DFT results

Q: What does PBE give for ordered Hf0.25Zr0.25Ti0.5O2 (space group Pm) (+0.8% biaxial strain parallel to (001))?
A: The energy relative to the unstrained cell is 0.621 meV/atom and the mean in-plane stress, positive in tension is 0.739 GPa.

Task: estimate the PBE+U result for Rb2Cr2Ni2O7 (space group P-31m).
Answer: formation energy -1.66 eV/atom

Q: What does PBEsol give for RuRhAl2 (space group Pm)?
A: The density of states within about 0.4 eV of the Fermi level is 0.346 states/eV per atom and the energy relative to the P2/m structure is -3.58 meV/atom.

Task: estimate the PBE result for ordered Hf0.5Ti0.5Si (space group Pmmn).
Answer: volume 16.4 Å³/atom

Task: estimate the PBE result for VP2O7 (space group P2_1) (-1.2% biaxial strain parallel to (100)).
Answer: longest distance from P to its first shell of neighbours 1.616 Å and strain normal to the (100) plane 0.545 %

Q: What does PET-OMAD-S (machine-learned potential) give for 3R-copper indium oxide (+1.5% biaxial strain parallel to (0001))?
A: The lowest optical phonon at the zone centre (negative if imaginary) is 116.8 cm⁻¹.

Q: What does SevenNet-l3i5 (machine-learned potential) give for ordered Mg0.5Zn0.5Cl2 (space group Cmmm)?
A: The formation energy is -1.45 eV/atom.

Q: What does PBEsol give for a 2D sheet of Bi3AsSeSTe4 (remark: doubtful)?
A: The ionization potential is 5.17 eV.

Task: estimate the optB88-vdW result for Sr6GaP5 (space group P63/mcm).
Answer: calculated smallest direct gap 1.216 eV

Q: What does PET-OMat-S (machine-learned potential) give for NaSr2LaTi4O12 (space group P-42m) (+1.6% biaxial strain in the (001) plane)?
A: The volume is 12.3 Å³/atom.

Task: estimate the HSE06@PBE result for ordered Mg0.5Hg0.5Se (space group R3m) (-2% biaxial strain parallel to (10-10)).
Answer: calculated smallest direct gap 1.078 eV

As measured, Mg0.5Cd0.5Ag (Fm-3m) has a volume of 18.29 Å³/atom (diffraction).
Q: What does LDA give for ordered Mg0.5Cd0.5Ag (space group Fm-3m)?
A: The volume is 17.1 Å³/atom.

Q: What does r2SCAN give for Ta2MoLi (space group Fm-3m) (remark: doubtful)?
A: The mean Fermi velocity is 3.992 10⁵ m/s.

Task: estimate the MACE-MPA-0 (machine-learned potential) result for Ga4Al3As6P (space group I-4m2).
Answer: bulk modulus 74 GPa

Q: What does PBEsol give for CdHgS2 (space group P3m1) (+0.75% biaxial strain in the (0001) plane) (remark: without LO-TO splitting)?
A: The highest zone-center phonon is 287 cm-1.

Experiment gives unstrained HfO2 (monoclinic, P21/c) a smallest direct gap of 5.61 eV (powder, 300 K, diffuse reflectance).
Q: What does optB88-vdW give for monoclinic hafnium oxide (space group P2_1/c) (sheared by +5.4% between the [001] and [010] axes)?
A: The calculated smallest direct gap is 4.188 eV.